First-principles data

compound	space group	method	result	lab value
tellurobismuthite (bismuth(III) telluride)	-	BEEF-vdW	mean atomic volume 38.3 Å³ per atom	volume = 33.95 Å³/atom (diffraction)
Ca5(BO3)3F	Cm, No. 8	r²SCAN+D3	formation energy from the elements -3.27 eV per atom	-
half-Heusler yttrium platinum antimonide	-	revPBE+D3	mean atomic volume 22.9 Å³ per atom	volume = 23.05 Å³/atom (diffraction)
L12 TiRh3	-	r²SCANh	formation energy from the elements -0.75 eV per atom	-